DFT results

[PBEsol] SiO2 (P213), +1.2% strain applied along the [110] axis: V/N = 15.7 Å³ per atom [lab value: unstrained SiO2 (P213): volume = 15.29 Å³/atom (diffraction)]
[r²SCAN] Sc2O3 (R3m): V/N = 12.2 Å³ per atom [lab value: Sc2O3 (Ia-3): volume = 11.80 Å³/atom (diffraction)]
[PBEsol] Sr3Ru2O7 (I4/mmm): V/N = 12.9 Å³ per atom [lab value: volume = 12.96 Å³/atom (diffraction)]
[revTPSS] Al (Fm-3m): V/N = 16.1 Å³ per atom [lab value: volume = 16.41 Å³/atom (diffraction)]